{"formula": "tetragonal GaAlWO6", "sg": "P-42_1m", "case": "(100) facet, film thickness 9.2 Å", "xc": "PBE0@PBE", "electron affinity (EA) [eV]": 5.22}
{"formula": "PbSiGe2", "sg": "R3m", "case": "(11-20) surface, 8.3 Å film", "xc": "LDA", "work function φ [eV]": 4.63}
{"formula": "monoclinic MgZn5O6", "sg": "Cm", "case": "iron at the zinc position (site 3 of 5), Fe doping level: 6.67%", "xc": "r²SCAN", "unit-cell parameter a [Å]": 11.82, "unit-cell edge length b [Å]": 3.260, "c-axis lattice parameter [Å]": 7.626, "average bond length at the dopant site (4 nearest neighbors) [Å]": 1.981, "change in cell volume per atom [%]": 0.374}
{"formula": "cubic Mo4GaS8", "case": "(001) facet, film thickness 14.5 Å", "xc": "PBEsol", "magnetic moment per atom [μB per atom]": 0.02}
{"formula": "orthorhombic Sc2AlN3", "sg": "Immm", "case": "(001) facet, film thickness 18.3 Å", "xc": "PBE", "ionisation energy [eV]": 3.34}
{"formula": "trigonal ordered MoSe1.5Te0.5", "sg": "P3m1", "case": "arsenic at the selenium position (site 1 of 3), 1-in-12 doping, with -3% equibiaxial strain parallel to (0001)", "xc": "LDA", "calculated widest gap in the density of states around EF [eV]": 0.484, "calculated E_LUMO − E_HOMO [eV]": 0.000, "expt.": "MoSe1.5Te0.5 (alloy, P63/mmc): optical gap = 1.42 eV (1 layer, photoluminescence peak)"}
{"formula": "GeC3Si4O16", "sg": "C2", "xc": "PBE", "electron band mass [m0]": 0.79}
{"formula": "rhombohedral ordered NaLiTe0.5Se0.5", "sg": "R3m", "case": "neutral tellurium monovacancy, simulation box of 24 atoms", "xc": "PBE+D3(BJ)", "calculated E_LUMO − E_HOMO [eV]": 0.729}
{"formula": "Al4GeO8", "sg": "C2/m", "xc": "PBEsol", "atomic volume [A^3/atom]": 10.0}
{"formula": "monoclinic In3Sb2As", "sg": "P2_1", "xc": "HSE06+D3(BJ)", "calculated E_LUMO − E_HOMO [eV]": 0.101}
{"formula": "hexagonal Be4MnRu", "sg": "P6_3mc", "xc": "PBE", "DOS near EF (about ±0.4 eV) [states/eV per atom]": 0.416, "spin polarization near the Fermi level [%]": 39.53, "maximum site-projected spin moment [Bohr magnetons]": 2.656}
{"formula": "orthorhombic Ni2GaSb", "sg": "Pmn2_1", "xc": "PBEsol", "atomic volume [A^3/atom]": 14.8}
{"formula": "tetragonal GeSi2N4", "sg": "I-42d", "case": "neutral silicon monovacancy, simulation box of 28 atoms", "xc": "PBE+D3(BJ)", "cell spin magnetic moment [Bohr magnetons]": 4, "maximum site-projected spin moment [Bohr magnetons]": 0.457}
{"formula": "orthorhombic CoNiSi2", "sg": "Pmc2_1", "case": "arsenic at the silicon position (next to 4 Co, 2 Ni and 2 Si), on 1 of 16 sublattice sites", "xc": "PBEsol", "substitutional energy [eV]": 0.62}
{"formula": "rhombohedral Ga2CO", "sg": "R3m", "case": "(11-20) facet, film thickness 9.9 Å", "xc": "PBE", "remark": "doubtful: it includes the strain energy of another functional's geometry", "surface formation energy [J/m2]": 1.11}
{"formula": "ZrSiC2", "sg": "R3m", "case": "Ga substituting for Si, 1 in 7", "xc": "revTPSS", "calculated widest gap in the density of states around EF [eV]": 1.050, "calculated E_LUMO − E_HOMO [eV]": 0.000}
{"formula": "MoS2", "case": "phosphorus at the sulfur position in a sheet, P doping level: 7.14%", "xc": "PBE", "work function φ [eV]": 5.88}
{"formula": "orthorhombic Hf3CN2", "sg": "Immm", "xc": "MACE-MPA-0 (machine-learned potential)", "shear modulus (VRH average) [GPa]": 181.6, "aggregate Young's modulus Y (VRH) [GPa]": 451.9, "maximum zone-centre vibrational frequency of the computational cell [cm⁻¹]": 558.3, "mixing enthalpy with respect to Fm-3m HfN and Fm-3m HfC [meV per atom]": -64.48, "Poisson's ratio (Hill)": 0.244, "longitudinal wave velocity of the polycrystalline aggregate [km s⁻¹]": 6.319}
{"formula": "trigonal In2AlP2Sb", "sg": "P-3m1", "case": "neutral indium monovacancy, simulation box of 24 atoms", "xc": "r²SCAN", "avg. 1NN radial relaxation around the defect (+ outward, − inward) [Å]": 0.135, "displacement d_max of the most displaced host atom [Å]": 0.434}
{"formula": "monoclinic ordered Ga0.4Al0.6As0.6Sb0.4", "sg": "Cm", "case": "(010) facet, film thickness 4.2 Å", "xc": "PBE", "ionisation energy [eV]": 5.28}
{"formula": "trigonal MgGe2Br6", "sg": "P-3m1", "case": "antimony at the germanium position, on 1 of 8 sublattice sites", "xc": "revTPSS", "remark": "doubtful: it includes the strain energy of another functional's geometry", "substitutional energy [eV]": 1.73}
{"formula": "Pt3S2Se4", "sg": "P-3m1", "case": "In substituting for Pt (next to 6 Se), 1 in 12", "xc": "PET-MAD-S 1.6 (machine-learned potential)", "remark": "doubtful: it includes the strain energy of another functional's geometry", "substitutional energy [eV]": 0.03}
{"formula": "monoclinic HfSnGe2Si4O16", "sg": "C2", "xc": "LDA", "remark": "doubtful: it includes the strain energy of another functional's geometry", "mixing enthalpy with respect to C2 SnGeSi2O8 and C2 HfGeSi2O8 [meV per atom]": -0.868}
{"formula": "wurtzite BeSe", "sg": "P63mc", "case": "(11-20) surface, 14.6 Å film", "xc": "LDA", "ionisation energy [eV]": 6.14}